{"compound": "Cs2ZrWCl6", "space_group": "P-3m1, trigonal", "system": "lattice parameters set to Cs2TiWCl6 values", "method": "GGA-PBE", "average distance from each atom to its closest neighbor [angstrom]": 2.746, "mean distance d_avg of the 8 nearest atoms from the Zr site [angstrom]": 2.629}
{"compound": "TaNb3N4", "space_group": "Pmm2", "method": "PET-OMAD-S (machine-learned potential)", "remark": "without LO-TO splitting", "maximum zone-center phonon frequency (no LO-TO splitting) [cm-1]": 661}
{"compound": "TaWN2", "space_group": "P4/mmm, tetragonal", "method": "TPSS", "calculated band-gap energy [eV]": 0.0}
{"compound": "NaBiF2Br2", "space_group": "P4mm, tetragonal", "method": "GGA-PBE", "effective mass of electrons [m_e]": 0.33}
{"compound": "ZrTiSi2", "space_group": "Pmn21", "system": "-0.8% biaxial strain in the (010) plane", "method": "GGA-PBE", "lattice parameter a [angstrom]": 3.697, "b [angstrom]": 6.818, "lattice constant c [angstrom]": 5.142, "volumetric mass density [g/cm³]": 5.003, "average distance from each atom to its closest neighbor [angstrom]": 2.532, "shortest Zr nearest-neighbour distance [angstrom]": 2.688}
{"compound": "EuMn2Sb2", "space_group": "P3m1, trigonal", "system": "under 6 GPa", "method": "r²SCAN", "remark": "doubtful", "density of electronic states g(E) within roughly 0.2 eV on either side of the Fermi level [states/eV per atom]": 0.409, "spin polarization ratio near the Fermi energy [%]": 63.86}
{"compound": "BiOF", "space_group": "R-3m, rhombohedral", "system": "-3.6% biaxial strain in (0001), no Poisson relaxation", "method": "GW (G0W0@PBE)", "calculated band-gap energy [eV]": 3.8, "observed": "unstrained BiOF (P4/nmm): band gap = 3.64 eV (optical gap)"}
{"compound": "PdNi3Si4", "space_group": "Pm, monoclinic", "system": "+3% isotropic strain within the (001) plane", "method": "LDA", "density of electronic states g(E) within roughly 0.2 eV on either side of the Fermi level [states/eV per atom]": 0.254, "strain-induced change in total energy [meV/atom]": 17.98, "average in-plane normal stress (+ tensile, − compressive) [GPa]": 7.618}
{"compound": "W2S3Se", "space_group": "P-6m2", "method": "GFN1-xTB (tight binding)", "mean atomic volume [Å³/atom]": 17}
{"compound": "ordered Sc0.5Ga0.5N", "space_group": "P-4m2, tetragonal", "method": "GLLB-SC", "effective mass of electrons [m_e]": 0.31}
{"compound": "ordered Cd0.5Zn0.5O", "space_group": "P3m1, trigonal", "method": "GGA-PBEsol", "volumetric mass density [g/cm³]": 6.242, "average distance from each atom to its closest neighbor [angstrom]": 2.040, "lattice parameter a [angstrom]": 3.385, "lattice constant c [angstrom]": 11.25, "mean distance d_avg of the 4 nearest atoms from the Cd site [angstrom]": 2.168}
{"compound": "ordered In0.5GaAl0.5O3", "space_group": "Cm, monoclinic", "system": "+1.6% isotropic strain within the (001) plane", "method": "PBE+D4", "calculated band-gap energy [eV]": 1.5}
{"compound": "cubic GeTe", "space_group": "Fm-3m, cubic", "method": "GGA-PBE", "compression modulus [GPa]": 49, "observed": "GeTe (R3m): bulk modulus = 36.7 GPa (resonant ultrasound spectroscopy at room temperature)"}
{"compound": "ordered Mg0.2Cd0.2Zn0.6S", "space_group": "R3m, rhombohedral", "method": "PBE+D4", "effective mass of electrons [m_e]": 0.18}
{"compound": "NbCo2", "space_group": "Fd-3m", "method": "GGA-PBEsol", "lowest q = 0 optical phonon frequency ν_opt (minus sign if imaginary) [cm-1]": -78.74}
{"compound": "WTiV2O8", "space_group": "C2/m, monoclinic", "system": "+4.5% [100] uniaxial strain, lateral dimensions fixed", "method": "GGA-PBE", "net spin moment [μ_B/atom]": 0.3}
{"compound": "PtCrO2", "space_group": "C2/m", "method": "LDA", "density of electronic states g(E) within roughly 0.4 eV on either side of the Fermi level [states/eV per atom]": 0.214, "largest on-site spin moment [μ_B]": 2.387}
{"compound": "CoNi3Si4", "space_group": "Pm", "method": "GGA-PBE", "formation energy per atom [eV per atom]": -0.5}
{"compound": "CaCdZn2O4", "space_group": "Amm2, orthorhombic", "system": "-1.5% isotropic strain within the (010) plane", "method": "PET-OMat-S+D3(BJ) (machine-learned potential)", "mean atomic volume [Å³/atom]": 15}
{"compound": "ordered Sn0.5Si0.5O2", "space_group": "Cc, monoclinic", "system": "+1.2% strain applied along the [010] axis", "method": "GGA-PBEsol", "effective mass of electrons [m_e]": 0.55}
{"compound": "MgSn5O6", "space_group": "Cm, monoclinic", "system": "under 20 GPa", "method": "MACE-MPA-0+D3(BJ) (machine-learned potential)", "mean atomic volume [Å³/atom]": 13}
{"compound": "AlCo", "space_group": "Pm-3m, cubic", "system": "lattice parameters set to SiCo values", "method": "LDA", "density of electronic states g(E) within roughly 0.2 eV on either side of the Fermi level [states/eV per atom]": 0.365, "largest on-site spin moment [μ_B]": 0.000}
{"compound": "ordered Sc0.4In0.4Al0.2N", "space_group": "R3m, rhombohedral", "system": "-1.5% strain applied along the [0001] axis", "method": "GGA-PBEsol", "lattice parameter a [angstrom]": 3.173, "lattice constant c [angstrom]": 38.09, "volumetric mass density [g/cm³]": 6.248, "average distance from each atom to its closest neighbor [angstrom]": 2.208, "shortest In nearest-neighbour distance [angstrom]": 2.273, "longest In bond length in the first coordination shell [angstrom]": 2.312}
{"compound": "FeNbO4", "space_group": "Cmmm, orthorhombic", "system": "NM calculation", "method": "LAK", "remark": "doubtful: it includes the strain energy of another functional's geometry", "ΔE relative to the FM-initialized calculation [meV per Fe atom]": 2001}
{"compound": "quartz-type GeO2", "method": "r²SCAN", "remark": "without LO-TO splitting", "maximum zone-center phonon frequency (no LO-TO splitting) [cm-1]": 938, "observed": "highest zone-centre phonon = 960 cm⁻¹ (Raman)"}
{"compound": "Bi4PO4I", "space_group": "C2/m, monoclinic", "method": "GGA-PBE", "effective mass of electrons [m_e]": 0.17}
{"compound": "YZn3PAs2", "space_group": "P-6m2, hexagonal", "system": "+2.25% biaxial strain in (11-20), no Poisson relaxation", "method": "LDA", "calculated band-gap energy [eV]": 0.3}
{"compound": "ordered Ta0.875Nb0.125", "space_group": "Im-3m, cubic", "method": "GGA-PBE", "mean atomic volume [Å³/atom]": 18}
{"compound": "ZrNb2MoN4", "space_group": "P-3m1, trigonal", "method": "PET-OMAD-S (machine-learned potential)", "compression modulus [GPa]": 292}
{"compound": "IrCu3", "space_group": "Pmm2, orthorhombic", "method": "GGA-PBEsol", "mean atomic volume [Å³/atom]": 12}
{"compound": "GaB2As2Sb", "space_group": "P3m1, trigonal", "method": "PET-OMAD-S (machine-learned potential)", "remark": "without LO-TO splitting", "maximum zone-center phonon frequency (no LO-TO splitting) [cm-1]": 628}
{"compound": "Eu2CoAg", "space_group": "P4/mmm, tetragonal", "method": "PET-OMat-S (machine-learned potential)", "remark": "without LO-TO splitting", "maximum zone-center phonon frequency (no LO-TO splitting) [cm-1]": 126}